Calculated properties

NaH2PO3Te [Cm] / MACE-MPA-0 (machine-learned potential) (remark: doubtful: it relaxed to a cell whose proportions differ from the given one's by over 8%) / lowest zone-center optical phonon frequency (negative if imaginary) 67.93 cm^-1
ZrTi3MoN5 [No. 160], -1.6% isotropic strain within the (0001) plane / RPBE / DOS within ~0.2 eV of E_F 0.362 states/eV per atom
Co3Ag3Sn2 [No. 25], -2% isotropic strain within the (100) plane / DFT-PBE / computed E_gap 0.0 eV
YbReMnSb2 [No. 156], -0.75% [0001] uniaxial strain / DFT-PBE (remark: 4f moments left out) / magnetic moment 0.5 μB per atom
La [Im-3m] / DFT (LDA) / mean atomic volume 34 A^3/atom; vs measured: La (Fm-3m): volume = 37.30 Å³/atom (diffraction)
GaBP2 [R3m], +1.6% biaxial strain in the (0001) plane / PBE+D3 / mean atomic volume 16 A^3/atom
PbSnGeTe4, sheet, -0.8% biaxial strain in its plane / PW91 (remark: doubtful) / E_vac − E_F 5.1 eV
Ce2ZrO6 [No. 71], +1.5% equibiaxial strain in (100), other strain components zero / MACE-MPA-0 (machine-learned potential) / energy relative to the unstrained structure 7.740 meV/atom / average of the two in-plane principal stresses (tension taken as positive) 6.238 GPa